Comparing methods with experiment: volume

La4PdO7 (C2/m): calculated: PBE 15.74 Å³/atom; r2SCAN 15.44 Å³/atom; HSE06 15.37 Å³/atom | lab: 15.51 Å³/atom (diffraction)
CsCeF5 (P21/c): calculated: r2SCAN 17.31 Å³/atom | lab: 17.29 Å³/atom (295 K, diffraction)
alpha-Bi2Ti4O11: calculated: r2SCAN 12.3 Å³/atom; HSE06 12.25 Å³/atom; r²SCAN+U 12.35 Å³/atom | lab: 12.19 Å³/atom (diffraction); 12.20 Å³/atom (diffraction)
C4H10Cl2N2NiO2 (P21/c): calculated: r²SCAN+rVV10 11.03 Å³/atom | lab: 11.57 Å³/atom (150 K, diffraction)
C6H6BrCdNO3 (P-1): calculated: r²SCAN+rVV10 11.79 Å³/atom | lab: 12.29 Å³/atom (296 K, diffraction)
Sr2HoRuO6 (P21/c): calculated: PBE 13.88 Å³/atom; r2SCAN 13.59 Å³/atom | lab: 13.62 Å³/atom (diffraction)
C4H10N4O2 (P21/c): calculated: r²SCAN+D3(BJ) 7.808 Å³/atom; HSE06+D3 7.949 Å³/atom; r²SCAN+rVV10 7.74 Å³/atom | lab: 8.16 Å³/atom (173 K, diffraction)
NbFeB (P-62m): calculated: PBEsol 10.73 Å³/atom; LDA 10.52 Å³/atom; r2SCAN 11.12 Å³/atom | lab: 11.22 Å³/atom (diffraction)